formula  symmetry  functional  volume [Å³ per atom]  expt.
scheelite-type NaTcO4  I41/a  GGA-PBE  15  -
HfS2  P63mc, #186  GGA-PBE  27  -
Cs3KHgSe3  P31c  r²SCAN+rVV10  39  -
V6NbGe6  P6/mmm, #191  r²SCAN  15  -
YAg2In  Fm-3m  GGA-PBE  22  volume 20.66 Å³/atom (diffraction)
AuSrSi3  I4mm, #107  r²SCAN  19  -
NaBe2BO3F2  R32, #155  r²SCAN+rVV10  9  NaBe2BO3F2 (C2): volume 10.66 Å³/atom (diffraction)
Bi3O3SCl  P4/nmm, #129  r²SCAN+rVV10  18  -